DFT results

According to HSE, thallium dysprosium bismuth sulfide (Tl2DyBiS4) (P2/m) (remark: 4f levels left out) has a computed band gap of 1.29 eV.

According to r²SCAN, Ca8CuAg2 (Cm) has a computed band gap of 0.00 eV.

According to HSE, Y3SeBr7 (P3m1) has a computed band gap of 4.02 eV.

At the HSE level, radium gadolinium platinum oxide (RaGd2PtO5) (P4/mbm) shows a computed band gap of 4.05 eV.

According to HSE, strontium calcium molybdenum oxide (Sr2CaMoO6) (C2/m) has a computed band gap of 3.68 eV. Measurements on Sr2CaMoO6 (P21/c) find a band gap of 2.7 eV (powder, diffuse reflectance).

At the r²SCAN level, Ti5MnFe4 (P4/mmm) shows a computed band gap of 0.00 eV.

At the r2SCAN+rVV10 level, rubidium actinium protactinium sulfide (Rb2Ac2PaS6) (C2/m) shows a computed band gap of 0.89 eV.

According to HSE, C13H12ClN3O3S (P-1) has a computed band gap of 4.17 eV.